First-principles data

Ta₃Ni (Pm3̄n) / PBEsol / compression modulus 218 GPa
B3 BeSe / LDA / compression modulus 84 GPa [measured: bulk modulus = 92.2 GPa (zinc blende (B3), powder, 300 K)]
VNb (Cmmm) / PBEsol / compression modulus 184 GPa [measured: VNb (alloy, Im-3m): bulk modulus = 153.8 GPa (from elastic constants measured by in-situ neutron diffraction)]
SrAuSn (P6₃/mmc) / PBEsol (remark: doubtful: it relaxed to a cell whose proportions differ from the given one's by over 8%) / compression modulus 43 GPa
MoAg (Amm2) / PBEsol / compression modulus 156 GPa
CdAs2 (Pna21) / r²SCAN / compression modulus 50 GPa
GePb3 (I-42d) / MACE-MPA-0 (machine-learned potential) / compression modulus 29 GPa
MgZnBe₂Se₄ (I4̄) / PBEsol / compression modulus 66 GPa
La₂LiCuZn₄ (Amm2) / PBEsol / compression modulus 62 GPa
Ta₂CSb (P6₃/mmc) / HSE06 / compression modulus 202 GPa
AgNiIn₂Bi₂ (F222) / PBEsol / compression modulus 75 GPa
NaAg₄Cl₅ (I4/mmm) / PET-MAD-S 1.6+D3(BJ) (machine-learned potential) / compression modulus 44 GPa